Computed values

compound & space group & system & method & result & experiment \\
\hline
La2Y2In2O & I4/mmm, no. 139 & - & DFT (r2SCAN) & a-axis length 4.740 Å; c-axis lattice parameter 17.13 Å; density ρ 6.052 g/cm^3; average nearest-neighbor distance 2.775 Å & - \\
Hf3Ti2Se9Te & P3m1, no. 156 & at 1.5 gigapascals & rev-vdW-DF2 & a-axis length 3.648 Å; c-axis lattice parameter 30.16 Å; density ρ 7.022 g/cm^3; average nearest-neighbor distance 2.629 Å; minimum first-shell distance around Ti 2.533 Å; longest Ti–X distance (X = first-shell neighbor) 2.788 Å & - \\
alpha-germanium monoselenide & - & uniaxial strain ∥ [010]: -1.5% & r²SCAN+rVV10 & a-axis length 11.02 Å; cell length b 3.747 Å; c-axis lattice parameter 4.602 Å; density ρ 5.299 g/cm^3; average nearest-neighbor distance 2.550 Å; minimum first-shell distance around Se 2.550 Å & GeSe (orthorhombic layered, Pnma): a = 4.44, b = 3.86, c = 10.81 Å (on the paper's own axes); unstrained GeSe (Pnma): density = 5.6 g/cm³ \\
α-La2WO6 & - & (001) plane strained biaxially by -1.5% & DFT (r2SCAN) & a-axis length 16.33 Å; cell length b 8.755 Å; c-axis lattice parameter 5.609 Å; density ρ 6.928 g/cm^3; average nearest-neighbor distance 2.017 Å; minimum first-shell distance around O 1.772 Å & La2WO6 (Pmn21): a = 16.555, b = 8.886, c = 5.521 Å (298 K, diffraction, on the paper's own axes) \\